Calculated properties

Task: estimate the PBE+D3(BJ) result for Al4Se3S (P3m1).
Answer: lowest Γ-point phonon frequency excluding acoustic modes (imaginary reported as negative) 22.60 cm⁻¹ and one-third of the trace of the high-frequency dielectric tensor 6.613

Task: estimate the PBE result for Ta2Ni21B6 (Fm-3m).
Answer: mean atomic volume 10 Å³/atom

Task: estimate the LDA result for ZrTi2Si2Ge (Cmmm) (+1.5% uniaxial deformation along [100]).
Answer: theoretical energy band gap 0.0 eV

Task: estimate the mBJ result for MnCdTe2 (R3m) (pressure: 2 GPa) (remark: not the ground state; doubtful).
Answer: theoretical energy band gap 0.8 eV
Experimentally, MnCdTe2 (alloy, F-43m) at ambient pressure has a band gap of 2.1 eV (293 K, optical absorption edge).

Q: What does optB88-vdW give for HfZrC2 (R-3m)?
A: The mean atomic volume is 13 Å³/atom.

Task: estimate the PBE result for Ba2MnSnO6 (P-3m1).
Answer: lowest Γ-point phonon frequency excluding acoustic modes (imaginary reported as negative) 49.60 cm⁻¹

Task: estimate the SevenNet-0 (machine-learned potential) result for ThPb3 (Pm-3m).
Answer: lowest Γ-point phonon frequency excluding acoustic modes (imaginary reported as negative) 44.34 cm⁻¹

Task: estimate the PBEsol result for Cu2CdWO4 (I4mm) (remark: doubtful).
Answer: theoretical direct band gap 0.507 eV

Q: What does r2SCAN give for rock salt magnesium oxide (pressure: 4.5 GPa)?
A: The unit cell dimension a is 4.160 Å, the crystal density is 3.717 g/cm³, the average nearest-neighbor distance is 2.080 Å, the minimum first-shell distance around O is 2.080 Å, the distance from oxygen to the furthest atom in its first coordination sphere is 2.080 Å and the ΔV/V0 is -2.442 %.
When MgO (Fm-3m) at ambient pressure is measured, a = 4.213 Å (300 K, diffraction). When MgO (periclase, Fm-3m) at ambient pressure is measured, the density is 3.58 g/cm³ (298 K).

Q: What does PBE give for CsKFe4As4 (Cmmm)?
A: The unit cell dimension a is 5.310 Å, the b-axis length is 15.05 Å, the lattice parameter c is 5.308 Å, the crystal density is 5.441 g/cm³, the average nearest-neighbor distance is 2.584 Å and the minimum first-shell distance around Fe is 2.342 Å.

Task: estimate the PBE result for SrAl2Si2 (P-3m1).
Answer: unit cell dimension a 4.207 Å, lattice parameter c 7.436 Å, crystal density 2.882 g/cm³, average nearest-neighbor distance 2.665 Å, minimum first-shell distance around Sr 3.181 Å and distance from strontium to the furthest atom in its first coordination sphere 3.181 Å
Experimentally, it has a = 4.19, c = 7.429 Å (trigonal CaAl2Si2-type, powder XRD).

Q: What does LDA give for Ba3In2O6 (I4/mmm) (-2.4% uniaxial deformation along [001])?
A: The theoretical energy band gap is 0.9 eV.
Experimentally, unstrained Ba3In2O6 (tetragonal, I4/mmm) has a band gap of 2.8 eV (powder).

Q: What does PBEsol give for GaScAl2O6 (R3) (-0.75% equibiaxial strain in (0001))?
A: The CBM effective mass is 0.45 m_0.

Q: What does PBEsol give for Ge3C (P3m1)?
A: The transverse wave speed cT in a polycrystalline solid is 2.935 km/s and the ΘD (elastic) is 378.9 K.

Q: What does PBE give for Pb2HfSnSe6 (P4/mmm) (pressure: 2.5 GPa)?
A: The mean atomic volume is 28 Å³/atom.

Task: estimate the MACE-MPA-0 (machine-learned potential) result for Zr3GeO8 (Cmmm).
Answer: lowest Γ-point phonon frequency excluding acoustic modes (imaginary reported as negative) 70.42 cm⁻¹

Task: estimate the PBE result for InSc3O6 (Cm).
Answer: minimum first-shell distance around O 1.997 Å and distance from oxygen to the furthest atom in its first coordination sphere 2.447 Å

Q: What does PET-OMAD-S (machine-learned potential) give for SnNb3C2Ge2 (P3m1)?
A: The lowest Γ-point phonon frequency excluding acoustic modes (imaginary reported as negative) is -69.60 cm⁻¹.

Task: estimate the HSE06 result for a two-dimensional (2D) nanosheet of HfSTe (isotropic in-plane strain of +1%) (remark: doubtful).
Answer: EA 4.5 eV

Q: What does GW (G₀W₀@PBE) give for cubic potassium niobate (lattice fixed to that of AgNbO3)?
A: The theoretical energy band gap is 2.6 eV.

Q: What does rev-vdW-DF2 give for Cd2ZnF6 (Immm) (at 6 GPa)?
A: The unit cell dimension a is 3.725 Å, the b-axis length is 5.246 Å, the lattice parameter c is 10.94 Å, the crystal density is 6.276 g/cm³, the average nearest-neighbor distance is 2.197 Å and the minimum first-shell distance around F is 2.151 Å.

Q: What does PET-OMat-S (machine-learned potential) give for YHfC4 (Pmmm) (+1% biaxial strain in the (001) plane)?
A: The mean atomic volume is 11 Å³/atom.

Task: estimate the HSE06@PBE result for Al2B2N3As (Pmm2) (pressure: 2 GPa).
Answer: theoretical direct band gap 1.681 eV

Task: estimate the PBEsol result for Zr2Ni2ZnGe (Amm2) (+1% uniaxial deformation along [010]).
Answer: density of states within about 0.4 eV of the Fermi energy 1.027 states/eV per atom and largest local magnetic moment (spin contribution) 0.001 μ_B